Within r²SCAN+U, FeGdO3 (Pnma) is found to have a logarithmic derivative of the magnetic moment with respect to volume of 0.06 and a bulk modulus (K) of 191 GPa. Experiment gives it a bulk modulus of 182.9 GPa (orthorhombic perovskite, single crystal, high-pressure single-crystal X-ray diffraction).
Within r2SCAN meta-GGA, CuS10Ti5 (P-1) is found to have a plasma energy of 2.01 eV, an RMS Fermi velocity of 2.72 ×10⁵ m/s, a product of electrical resistivity ρ and carrier mean free path λ of 35.9 ×10⁻¹⁶ Ω m², a plasma frequency along the direction where it is lowest of 1.34 eV, a ħω_p (max) of 2.28 eV and a ρλ along the most favorable axis of 28.6 ×10⁻¹⁶ Ω m².
BaCaF4 (I41/amd) was studied in r2SCAN meta-GGA, where its average Bader volume per Ba atom equals 23.3 Å³, its average Bader volume per Ca atom equals 12.1 Å³ and its average Bader volume per F atom equals 15.6 Å³.
CrF6K2Rb (P21/c) was studied in r²SCAN+U, where its E(VB) − E(VB−1) in the spin channel of the valence-band maximum equals 0.00 eV and its E_VBM − E_VBM(opposite spin) equals 2.23 eV.
Within r²SCAN+rVV10, Ba2SSi (Cmcm) is found to have a reflectance at a wavelength of 450 nm of 31 %, a reflectance at a wavelength of 550 nm of 28 %, a reflectance at a wavelength of 633 nm of 27 % and a reflectance at a wavelength of 650 nm of 28 %.
Within r²SCAN+rVV10, CuIn2SSe3 (P1) is found to have an elastic constant C24 of 0.5 GPa, an elastic constant C25 of 0.6 GPa, an elastic constant C26 of -2.8 GPa, an elastic constant C34 of 0.7 GPa, an elastic constant C35 of 1.2 GPa and an elastic constant C36 of -0.9 GPa.
InPd5Y12 (Immm) was studied in r2SCAN meta-GGA, where its ⟨q_Bader⟩(Y) equals 1.16 e, its ⟨q_Bader⟩(Pd) equals -2.27 e and its ⟨q_Bader⟩(In) equals -2.57 e.
Within HSE06 hybrid DFT, K4P2PdS8 (P-1) is found to have a theoretical electronic band gap of 2.82 eV.
Within r2SCAN meta-GGA, AmAsO4 (I41/a) is found to have a convex hull distance ΔE_hull of 0.0 meV per atom, a crystal binding energy relative to isolated atoms of 5.08 eV atom⁻¹, a calculated density of 8.40 g/cm³ and a heat of formation with spin-orbit effects included of -2.344 eV atom⁻¹.
Within HSE06 hybrid DFT, K3ErSi3O8(OH)2 (Pnma) (remark: 4f levels left out) is found to have a theoretical Eg^dir of 6.53 eV.
Within r²SCAN+U, F6FeZr (P-1) is found to have a density of states effective mass for electrons of 11 m₀, a NC (300 K) of 9.5e+20 cm^-3, a spacing of the two lowest conduction bands in the spin channel of the CBM of 0.02 eV, a hole effective mass mp* of 33 m₀, a m*_DOS,h of 23 m₀ and an effective density of states in the valence band at 300 K of 2.8e+21 cm^-3.
Within r2SCAN meta-GGA, Pd2SbTe (P-6m2) is found to have a bandwidth of hyperbolic dispersion of 0.00 eV and an interband ε2 averaged over 800–2500 nm of 52.
Within r2SCAN meta-GGA, Ni2SnY2 (P4/mbm) is found to have an electric field gradient Vzz at Y of 4.83 ×10²¹ V/m², an asymmetry parameter of the electric field gradient at Y of 0.09, an electric field gradient Vzz at Ni of 8.03 ×10²¹ V/m², an asymmetry parameter of the electric field gradient at Ni of 0.24, a magnitude of CQ(Ni) of 31.5 MHz and a highest Ni NQR frequency of 15.9 MHz.
C5H4CuN3O (Pnma) was studied in r²SCAN+rVV10, where its average Bader volume per Cu atom equals 12.3 Å³, its average Bader volume per C atom equals 9.2 Å³, its average Bader volume per O atom equals 19.8 Å³, its average Bader volume per N atom equals 13.6 Å³ and its average Bader volume per H atom equals 5.8 Å³.
Within r²SCAN shifted to the HSE06 gap, NaYZrS4 (P2/m) is found to have a theoretical absorption onset relative to the band gap of 1.02 eV, a lowest photon energy with direct absorption coefficient α_dir ≥ 10 μm⁻¹ of 3.19 eV, a direct absorption coefficient at 589 nm of 0.20 per μm and a theoretical maximum power conversion efficiency of a 0.5 μm thick solar cell from direct absorption of 10.6 %.
CrF5Zn (C2/c) was studied in r²SCAN+U, where its density of states effective mass for electrons equals 1.7 m₀, its NC (300 K) equals 5.8e+19 cm^-3, its spacing of the two lowest conduction bands in the spin channel of the CBM equals 0.42 eV, its E_CBM(opposite spin) − E_CBM equals 1.22 eV, its hole effective mass mp* equals 9.8 m₀ and its m*_DOS,h equals 6.2 m₀.
Se3Ti2 (C2/m) was studied in HSE06 hybrid DFT, where its theoretical Eg^dir equals 0.59 eV.
Within HSE06 hybrid DFT, CaFe3N3 (P21/m) is found to have a theoretical electronic band gap of 1.04 eV.
Within r2SCAN meta-GGA, Mg9SrZn3 (C2/m) is found to have an electric field gradient Vzz at Sr of -1.49 ×10²¹ V/m², an asymmetry parameter of the electric field gradient at Sr of 0.22, a magnitude of CQ(Sr) of 11.0 MHz and a highest Sr NQR frequency of 1.82 MHz.
AuGa3Mg2 (Pmm2) was studied in r2SCAN meta-GGA, where its average Bader volume per Mg atom equals 6.5 Å³, its average Bader volume per Au atom equals 29.0 Å³ and its average Bader volume per Ga atom equals 22.5 Å³.
F6PdPt (P21/c) was studied in r2SCAN meta-GGA, where its magnitude of the Pd spin magnetic moment with spin-orbit coupling equals 1.38 Bohr magnetons and its net spin moment with SOC equals 1.98 μB per formula unit.
Within r2SCAN meta-GGA, CaLiPbTl (F-43m) is found to have an average volume per atom of 26.0 Å³/atom.
SrGaGe (P-6m2) was studied in r2SCAN meta-GGA, where its enthalpy of formation equals -0.61 eV atom⁻¹.
Within r²SCAN+rVV10, BaCaMgPSb (Cmc21) is found to have a convex hull distance ΔE_hull of 21 meV per atom, a crystal binding energy relative to isolated atoms of 3.72 eV atom⁻¹, a calculated density of 3.92 g/cm³ and a heat of formation with spin-orbit effects included of -1.201 eV atom⁻¹.
Ag2Cl6HgMn (R3) was studied in HSE06 hybrid DFT, where its theoretical Eg^dir equals 2.54 eV and its theoretical band gap including spin-orbit coupling equals 2.46 eV.
Al2Ca6N (I4/mmm) was studied in r2SCAN meta-GGA, where its ρ × λ (worst axis) equals 24.8 ×10⁻¹⁶ Ω m² and its current spin polarisation P equals -36 %.
Within r²SCAN+rVV10, MnTa2S6 (C2/m) is found to have a first-neighbor distance r(Mn–S) of 2.28 angstrom and a first-neighbor distance r(Ta–S) of 2.48 angstrom.
NbPdPtRh (I-4m2) was studied in r2SCAN meta-GGA, where its Pt 5d electron count per atom (filled states) equals 8.8 and its Pt 5d-band center vs. EF (occupied states) equals -3.80 eV.
Within r2SCAN meta-GGA, Mg2ScZn (Cmcm) is found to have a free-carrier plasma energy without interband screening of 4.18 eV, an unscreened plasma energy (minimum over polarisation directions) of 3.87 eV, a first (lowest) plasmon energy of 12.27 eV, a localized surface plasmon resonance quality factor −ε1/ε2 at 633 nm of 0.33, an opaque-surface solar absorptance α_sol of 38 % and a T_vis of a 10 nm film of 26 %.
Ga2GeCl8 (C2/m) was studied in r²SCAN+rVV10, where its E(VB) − E(VB−1) equals 0.77 eV.
Within r²SCAN+rVV10, CdCsPuSe3 (Cmcm) is found to have a Pu local moment of 4.86 Bohr magnetons.
Within r²SCAN+rVV10, AlBr6Cs2Na (P-3m1) is found to have a m* of holes parallel to the (001) plane of 1.5 m₀ and a m*h,∥c of 4.5 m₀.